DFT (r2SCAN) gives α-cristobalite SiO2 (P4_12_12) (remark: without LO-TO splitting) an ω_max(Γ) of 1199 cm-1. Measurements on it find a highest zone-centre phonon of 1196 cm⁻¹ (powder, infrared spectroscopy).
DFT (r2SCAN) gives BiVO4 (Cmcm) (remark: has imaginary modes; without LO-TO splitting) an ω_max(Γ) of 911 cm-1. When BiVO4 (C2/c) is measured, the highest zone-centre phonon is 831 cm⁻¹ (295 K, Raman scattering).
DFT (r2SCAN) gives PdZnSr3O6 (R-3c) (remark: without LO-TO splitting) an ω_max(Γ) of 610 cm-1.
DFT (r2SCAN) gives Ta3AlN4 (Pm-3m) (remark: has imaginary modes; without LO-TO splitting) an ω_max(Γ) of 505 cm-1.
r2SCAN+rVV10 gives KS3 (P2_1/c) (remark: without LO-TO splitting) an ω_max(Γ) of 509 cm-1.
DFT (r2SCAN) gives KCuPO4 (Cmce) (remark: without LO-TO splitting) an ω_max(Γ) of 1203 cm-1.
DFT (r2SCAN) predicts that SnZn2GeN4 (Pmn2_1) (remark: without LO-TO splitting) has an ω_max(Γ) of 731 cm-1.
DFT (r2SCAN) predicts that Cs2H6TeO6Cl2 (P21/c) (remark: without LO-TO splitting) has an ω_max(Γ) of 3478 cm-1.
DFT (r2SCAN) predicts that CdO (Fm-3m) (remark: without LO-TO splitting) has an ω_max(Γ) of 264 cm-1. In the lab, it shows a highest zone-centre phonon of 262 cm⁻¹ (rocksalt, infrared measurements).
DFT (r2SCAN) predicts that AgCuB2F8 (P-3m1) (remark: has imaginary modes; without LO-TO splitting) has an ω_max(Γ) of 1127 cm-1.
DFT (r2SCAN) predicts that PrNaO2 (I4_1/amd) (remark: without LO-TO splitting) has an ω_max(Γ) of 386 cm-1.
DFT (r2SCAN) predicts that TaCuO3 (Pnma) (remark: has imaginary modes; without LO-TO splitting) has an ω_max(Γ) of 855 cm-1.